- Hg3S2Se (space group R3): PET-MAD-S 1.6+D3(BJ) (machine-learned potential) E_form -0.26 eV per atom
- trigonal Cs₂RbPb₃I₉ (space group P3̄m1): HSE06 calculated bandgap energy 1.96 eV
- orthorhombic LaCoAl₂ (space group Cmmm), under biaxial strain of +3% in the (001) plane: PBE average DOS within approximately ±0.2 eV of the Fermi level 0.884 states/eV per atom, strain energy Es 8.340 meV/atom, ⟨σ∥⟩ (tension positive) 2.132 GPa
- YLuCl6, sheet, +0.75% biaxial strain in its plane: r²SCAN EA 3.01 eV
- rhombohedral Sc₃AlN₄ (space group R3̄m), -0.5% [112̄0] uniaxial strain: PET-OMat-S (machine-learned potential) strain energy Es 0.292 meV/atom, σ_uniaxial (tensile > 0) -1.730 GPa
- tetragonal AsO₂ (arsenic dioxide) (space group P4₂/mnm): PBEsol E_form -0.93 eV per atom; vs experiment: As2O4 (phase not stated): formation enthalpy = -800.1 kJ/mol, or -1.3821 eV/atom (298 K)
- monoclinic GeSi₃O₈ (space group C2), under biaxial strain of +2.4% in the (001) plane: SCAN calculated bandgap energy 5.36 eV
- trigonal Na₂PdC₂ (space group P3̄m1): PET-OMAD-S (machine-learned potential) bulk modulus B0 49 GPa
- InAl2 (space group I4/mmm), at 12 GPa: PET-OMAD-S (machine-learned potential) (remark: without LO-TO splitting) ω_max(Γ) 336 1/cm
- tetragonal SnSi₂Ge₃ (space group I4̄m2), under biaxial strain of +3% in the (001) plane: PBE lowest zone-center optical phonon frequency (negative if imaginary) 63.91 1/cm
- trigonal VMoS₂Se₂ (space group P3m1), under biaxial strain of +1.5% in the (0001) plane: optB88-vdW (remark: doubtful: the average over energy may be far from the value at the Fermi level itself, and can even change the other way) average DOS within approximately ±0.2 eV of the Fermi level 0.319 states/eV per atom
- orthorhombic InGaS₂ (space group I222): PET-MAD-S 1.6 (machine-learned potential) V/N 23.4 Å3/atom
- defect chalcopyrite mercury gallium sulfide (space group I4̄): PBE calculated bandgap energy 1.57 eV; vs experiment: band gap = 2.84 eV (300 K, same data interpreted as direct gap, unpolarized, optical measurements)
- Sr2ZrTiO6 (space group Fm-3m): PBE CBM effective mass 0.62 m_0
- BaSr2Ru3O9 (space group P4/mmm), +1% biaxial strain in the (100) plane: PBEsol (remark: doubtful) average DOS within approximately ±0.4 eV of the Fermi level 0.826 states/eV per atom, maximum local spin moment 0.000 Bohr magnetons, strain energy Es 14.43 meV/atom, degree of spin polarisation around EF 0.13 %
- rhombohedral Pb₈S₆SeTe (space group R3̄m), -1.5% strain along [0001], no Poisson relaxation: WC (remark: doubtful: the gap is so narrow that the bands may be inverted) CBM effective mass 0.12 m_0
- trigonal MgZnPI (space group P3m1), 4 GPa: PBE+D3 calculated bandgap energy 1.19 eV
- rhombohedral WMoB₄ (space group R3̄m), under biaxial strain of -1.5% in the (101̄0) plane: LDA average DOS within approximately ±0.4 eV of the Fermi level 0.271 states/eV per atom
- rhombohedral YLuO₃ (space group R32): PBEsol static dielectric constant ε0 15.4
- tetragonal KCu₂BN₂ (space group I4/mmm): LDA calculated bandgap energy 0.42 eV
- AlWMo (space group I4mm): PBEsol C13 154.2 GPa, C33 305.5 GPa, C44 93.80 GPa, direction-averaged ωp 4.823 eV, intraband plasma frequency ωp (E ∥ ab) 4.370 eV, c-axis unscreened plasma energy 5.621 eV
- A15 Nb₃Sb, under biaxial strain of +1% in the (111) plane: PBEsol V/N 18.1 Å3/atom; vs experiment: unstrained Nb3Sb (Pm-3n): volume = 18.19 Å³/atom (diffraction)
- rhombohedral Sb₂Se₂Te (space group R3m), in the Ga₂Se₂Te lattice: vdW-DF-cx average DOS within approximately ±0.2 eV of the Fermi level 0.191 states/eV per atom
- orthorhombic TaV₃O₈ (space group Cmmm), under biaxial strain of -0.8% in the (100) plane: PBE (remark: doubtful: the average over energy may be far from the value at the Fermi level itself, and can even change the other way) average DOS within approximately ±0.4 eV of the Fermi level 0.391 states/eV per atom, degree of spin polarisation around EF 94.76 %